We ran PET-MAD-S 1.6 (machine-learned potential) on SnV4Zr4Ge3 [I4mm] and found that its mean atomic volume is 17.7 Å^3/atom. When HfSn2GeN4 [Cm] (+3% uniaxial strain along [010], other dimensions held) is calculated with r2SCAN, the lowest q = 0 optical phonon frequency ν_opt (minus sign if imaginary) is 81.81 cm-1, the ⟨ε∞⟩ is 8.415 and the directionally averaged long-wavelength refractive index is 2.901. We ran PBEsol on Co4V4SiGe3 [P-43m] (at 16 GPa) and found that its lowest q = 0 optical phonon frequency ν_opt (minus sign if imaginary) is 164.1 cm-1. We ran r2SCAN on HgCd2SeTe2 [Cm] (remark: without LO-TO splitting) and found that its maximum zone-center phonon frequency (no LO-TO splitting) is 173 cm-1. When SrGeAs2O8 [C2/m] is calculated with PBEsol, the bulk modulus B is 68 GPa. We ran PET-OMat-S (machine-learned potential) on PtS [P42/mmc] (-0.8% biaxial strain in the (110) plane) (remark: without LO-TO splitting) and found that its maximum zone-center phonon frequency (no LO-TO splitting) is 457 cm-1. When CaBaSb2N2 [P-4m2] is calculated with r²SCAN+SOC (remark: doubtful), the electronic density of states near the Fermi level (within about 0.2 eV) is 0.389 states/eV per atom. When ordered AgBr0.75I0.25 [I-42m] is calculated with r2SCAN, the lattice constant a is 6.331 Å, the c-axis length is 12.64 Å, the mass per unit volume is 5.231 g/cc, the mean distance to the closest neighbouring atom is 2.727 Å and the mean separation ⟨d⟩ between silver and its 4 closest neighbors is 2.741 Å. We ran MACE-MPA-0 (machine-learned potential) on Nb2TaSb3 [I4_1md] and found that its formation energy is -0.06 eV atom⁻¹. We ran rigid-ion Morse (force field) on MgZrO3 [R3c] (remark: without LO-TO splitting) and found that its maximum zone-center phonon frequency (no LO-TO splitting) is 869 cm-1. We ran rev-vdW-DF2 on AuSbS2 [Cm] and found that its formation energy is -0.01 eV atom⁻¹. When elpasolite Cs2LiYCl6 [Fm-3m] is calculated with DD-r²SCANH, the computed smallest direct gap is 8.225 eV. When it is measured, the band gap is 7.5 eV (estimate from optical spectroscopy). We ran optB88-vdW on TiSn3S5Se3 [R3m] (remark: doubtful: the gap is so narrow that the bands may be inverted) and found that its directional harmonic mean hole mass ⟨1/mh*⟩⁻¹ is 0.557 m_0. We ran PBEsol on In3Zn3Pt2PdZr3 [Imm2] (at 20 GPa) and found that its mean atomic volume is 15.7 Å^3/atom. When Ru3P2 [P-3m1] is calculated with MACE-MPA-0 (machine-learned potential), the mean atomic volume is 13.9 Å^3/atom. We ran PBEsol on Ir10WTa [C2/m] and found that its bulk modulus B is 368 GPa. We ran PBEsol on Ga3Ni6NbHf2 [Immm] and found that its mean separation ⟨d⟩ between hafnium and its 8 closest neighbors is 2.619 Å. When AlGaV2O8 [Cm] is calculated with r²SCAN-L, the mean atomic volume is 11.0 Å^3/atom. When CuAgAsO4 [I-4] is calculated with r2SCAN, the electron effective mass m* is 2.34 m_0. When VGaO4 [I-4] is calculated with LDA, the electron effective mass m* is 2.60 m_0. When Ba2As [I4/mmm] (+1.5% biaxial strain in the (100) plane) is calculated with MACE-MPA-0 (machine-learned potential), the elastic strain energy is 3.198 meV atom⁻¹ and the mean in-plane normal stress in the tension-positive convention is 0.862 GPa. When CuCa2O3 [Immm] (+1% uniaxial strain along [001]) is calculated with mBEEF, the electronic density of states near the Fermi level (within about 0.2 eV) is 0.118 states/eV per atom. We ran r2SCAN on In2RaH6 [R3m] and found that its formation energy is 0.04 eV atom⁻¹. We ran LDA on ZnIr2Hf [P4/mmm] and found that its electronic density of states near the Fermi level (within about 0.2 eV) is 0.191 states/eV per atom and its average vF is 6.109 10⁵ m/s.